Calculated properties

perovskite LuMnO3 | r2SCAN+U | cell volume per atom 11.0 Å³ per atom; vs experiment: LuMnO3 (P63cm): volume = 11.96 Å³/atom (293 K, diffraction)
La4Pt3 (R-3c) | r2SCAN meta-GGA | cell volume per atom 27.9 Å³ per atom
Tl2SnSb2S6 (P-3) | r2SCAN+rVV10 | cell volume per atom 26.8 Å³ per atom
TlTiSbO6 (P312) | r2SCAN+U+rVV10 | cell volume per atom 12.2 Å³ per atom